formula & space group & system & lab value & method & volume [Å³ per atom] \\
\hline
K2NiF4-type dicalcium germanate & - & - & Ca2GeO4 (Pnma): volume 14.46 Å³/atom (295 K, diffraction) & r²SCAN & 11.6 \\
Al$_2$SiO$_5$ & Pnnm & - & volume 10.70 Å³/atom (298 K, diffraction) & r²SCAN & 10.7 \\
FeCu$_2$GeSe$_4$ & I-42m & - & - & r²SCAN & 21.6 \\
NbTi$_5$C$_5$ & C2/m & - & - & r²SCAN & 11.3 \\
Co$_{21}$Ga$_{1.5}$Cr$_{0.5}$B$_6$ & Fm-3m & chemically disordered alloy & - & r²SCAN & 9.7 \\
InSb$_2$Te$_4$ & R-3m & - & - & r2SCAN+rVV10 & 31.7 \\
In0.889Al0.111Sb & F-43m & random alloy & - & r2SCAN+rVV10 & 34.0 \\
Sr$_{0.125}$Ca$_{0.875}$V$_4$O$_9$ & P4/n & chemically disordered alloy & - & r2SCAN+U & 12.4 \\